DFT results

With DFT (LDA), we obtain for C5H4N2O3Se2 (P-1) a calculated electronic band gap of 2.19 eV.
With DFT-PBEsol, we obtain for ZrPt5Co2 (I4/mmm) (spin polarisation off) a calculated electronic band gap of 0.00 eV.
With DFT-PBEsol, we obtain for CoGe (P63/mmc) (starting from the wurtzite structure) a calculated electronic band gap of 0.00 eV. In the lab, CoGe (P213) shows a band gap of 0 eV (metallic, no gap).
Calculations on GaAl3P2As2 (Amm2) with DD-RSH-CAM yield a calculated electronic band gap of 1.93 eV.
With DFT-HSE06, we obtain for NiGe2F6 (C2/m) a calculated electronic band gap of 4.71 eV.
With DFT-HSE06, we obtain for RaCr2Bi2 (I4/mmm) (+2% biaxial strain in the (110) plane) a calculated electronic band gap of 0.00 eV.
With DFT-PBEsol, we obtain for NaLuAg2Cl6 (R3) (6 GPa) a calculated electronic band gap of 2.70 eV.
With DFT-PBEsol, we obtain for InAl3SbAs3 (Pmm2) a calculated electronic band gap of 0.72 eV.